Calculated properties

copper zirconium oxide Cu$_2$ZrO$_5$ (P2$_1$/c, #14) by r2SCAN => theoretical density 5.51 g/cm^3, E$_{hull}$ (compound itself excluded from the hull) 93 meV per atom, cohesive energy 5.16 eV per atom
Tl3LuCd4Zn6Mn2Sc2S18 (P2/m) by r2SCAN => calculated bandgap 1.48 eV
CaAuBi (P63/mmc) by r2SCAN+rVV10 => magnetic moment 0.00 μB/atom
bismuth technetium oxide Bi$_2$Tc$_2$O$_7$ (Fd$\bar{3}$m, #227) by r2SCAN+rVV10 => enthalpy of formation -1.57 eV per atom
silver(I) selenite (P$\bar{1}$, #2) by the learned potential PET-MAD, at its own relaxed structure and not DFT's => volume V after geometry optimisation with a machine-learned force field 15.37 Å³/atom, E$_f$ (MLIP energies, MLIP-relaxed geometries) -0.524 eV per atom, ML-potential decomposition energy (negative if stable, all structures relaxed with the same potential) 32 meV per atom; vs observed: Ag2SeO3 (P21/c): volume = 14.53 Å³/atom (diffraction), formation enthalpy = -87.3 kcal/mol (298 K)
Fe6Ge2B (P-62m) by r2SCAN => maximum local magnetic moment 2.51 Bohr magnetons, saturation magnetization 1.56 T, abs((N_↑ − N_↓)/(N_↑ + N_↓)) at E$_F$ 72 %, energy of the lowest non-ferromagnetic order relative to the ferromagnetic state 38 meV per magnetic atom
CaSmNiFeO6 (Pc) by r2SCAN+U => modulus of elasticity in shear 82 GPa, elastic modulus (E) 211 GPa
Hf-W-Tc-Zn compound Hf$_4$W$_7$Tc$_3$Zn$_2$ (P4/mmm, #123) by r2SCAN => theoretical density 15.17 g/cm^3, E$_{hull}$ (compound itself excluded from the hull) 55 meV per atom, cohesive energy 6.64 eV per atom, electronic density of states at the Fermi level N(E$_F$) 0.61 per eV per atom
La2MgS4 (I-42d) by r2SCAN+rVV10 => theoretical density 4.50 g/cm^3, cohesive energy 5.43 eV per atom
Co-Ga-Al compound CoGaAl$_2$ (P6$_3$cm, #185) by r2SCAN => theoretical density 5.52 g/cm^3, E$_{hull}$ (compound itself excluded from the hull) 63 meV per atom, cohesive energy 3.95 eV per atom, electronic density of states at the Fermi level N(E$_F$) 0.17 per eV per atom
zinc tin antimonide (R3m, #160) by r2SCAN+rVV10 => theoretical density 5.73 g/cm^3, cohesive energy 2.74 eV per atom, electronic density of states at the Fermi level N(E$_F$) 0.082 per eV per atom; vs observed: ZnSnSb2 (phase not stated): density = 5.67 g/cm³ (298 K, X-ray)
gold rhodium oxide AuRhO$_2$ (R$\bar{3}$m, #166), (10$\bar{1}$7) facet by r2SCAN (remark: perhaps lowered by a distortion) => surface energy σ 1.52 J/m^2